First-principles data

Calculations on Bi$_2$O$_2$Te (bismuth oxytelluride) (space group I4/mmm) with r²SCAN+D3(BJ) yield a cell volume per atom of 20 Å3/atom.

Calculations on BaAg$_2$SnS$_2$Se$_2$ (space group C2) (-1% (001) biaxial strain) with TM yield a cell volume per atom of 26 Å3/atom.

Calculations on Ti$_2$Au (space group I4/mmm) with EAM (force field) (remark: doubtful: it relaxed to a cell whose proportions differ from the given one's by over 8%) yield a cell volume per atom of 18 Å3/atom.

Measurements on unstrained IrO2 (P42/mnm) find a volume of 10.68 Å³/atom (diffraction). Calculations on rutile iridium(IV) oxide (-1% strain applied along the [110] axis) with SevenNet-0 (machine-learned potential) yield a cell volume per atom of 11 Å3/atom.

With LAK, we obtain for TaW$_5$ (space group P$\bar{3}$m1) a cell volume per atom of 17 Å3/atom.

Calculations on Zr$_2$NbMoC$_3$ (space group R3m) with r²SCAN+D3(BJ)+SOC yield a cell volume per atom of 13 Å3/atom.

Calculations on Cd$_3$Hg$_2$Se$_5$ (space group R3m) (-0.5% (10$\bar{1}$0) biaxial strain) with r²SCAN yield a cell volume per atom of 29 Å3/atom.

With SevenNet-l3i5 (machine-learned potential), we obtain for LiAgCu (space group Imm2) a cell volume per atom of 15 Å3/atom.

With r²SCAN, we obtain for CaAuLi (space group Imm2) a cell volume per atom of 22 Å3/atom.

With r²SCAN, we obtain for W$_2$Ta (space group Cmmm) a cell volume per atom of 16 Å3/atom.

Calculations on H$_3$OI (space group R3m) with sX-LDA (remark: doubtful: it relaxed to a cell whose proportions differ from the given one's by over 8%) yield a cell volume per atom of 15 Å3/atom.

When ZnSe (F-43m) is measured, the volume is 22.55 Å³/atom (diffraction). Calculations on ZnSe (zinc monoselenide) (space group R3m) with MACE-MPA-0 (machine-learned potential) yield a cell volume per atom of 24 Å3/atom.

Calculations on Al$_4$PAsSb$_2$ (space group Amm2) with SevenNet-0 (machine-learned potential) yield a cell volume per atom of 26 Å3/atom.

Calculations on AgAuN4Te2 (space group P-1) with LDA yield a cell volume per atom of 24 Å3/atom.

With PBEsol, we obtain for Si$_3$P$_4$ (space group Fd$\bar{3}$m) a cell volume per atom of 17 Å3/atom.

With LDA, we obtain for CsInCl$_2$ (space group C2/c) a cell volume per atom of 32 Å3/atom.

Calculations on ZrSc$_2$Pt$_3$Pd$_3$In$_3$ (space group Imm2) with HSE06 yield a cell volume per atom of 18 Å3/atom.

Calculations on PdFeOTe (space group P4/nmm) with PBEsol yield a cell volume per atom of 16 Å3/atom.

Calculations on NaLi$_2$F$_3$ (space group I4/mmm) with HSE06 yield a cell volume per atom of 11 Å3/atom.

With PBEsol, we obtain for LaAgCdP$_2$ (space group P3m1) a cell volume per atom of 22 Å3/atom.

Experiment gives unstrained CV2 (Pbcn) a volume of 10.99 Å³/atom (diffraction). Calculations on CV$_2$ (space group P$\bar{3}$m1) (+2.4% strain applied along the [11$\bar{2}$0] axis) with PBEsol yield a cell volume per atom of 11 Å3/atom.

With r²SCAN+SOC, we obtain for AgLaPt (space group P4/nmm) a cell volume per atom of 23 Å3/atom.

Calculations on Al$_2$NP (space group P3m1) (under 7.5 GPa pressure) with PET-OMat-S (machine-learned potential) yield a cell volume per atom of 14 Å3/atom.

Calculations on Cs2Cd2SSe2 (space group C2/m) (+2% biaxial strain in the (100) plane) with SevenNet-0+D3(BJ) (machine-learned potential) yield a cell volume per atom of 34 Å3/atom.